Simulation summary

Li2CaGeO4 (space group I-42m); DFT-HSE06; computed band-gap energy 6.13 eV
K3AgCl4 (space group R3m); DFT-r2SCAN; mean atomic volume 30.5 Å³/atom
Li₂KBN₂ (space group No. 139); DFT-r2SCAN (remark: without LO-TO splitting); highest optical phonon frequency at Γ 1702 cm^-1
mercury telluride (space group No. 216); r2SCAN+rVV10; mean atomic volume 34.7 Å³/atom; vs experimental value: volume = 33.70 Å³/atom (diffraction)